| Crystal | Space group | Case | measured | Method | Volume per atom [Å3/atom] |
|---|---|---|---|---|---|
| C12H14N4O6Zn | P-1 | at 2 GPa | C12H14N4O6Zn (P-1) at ambient pressure: volume 9.92 Å³/atom (293 K, diffraction) | HSE06+D3(BJ) | 8.6 |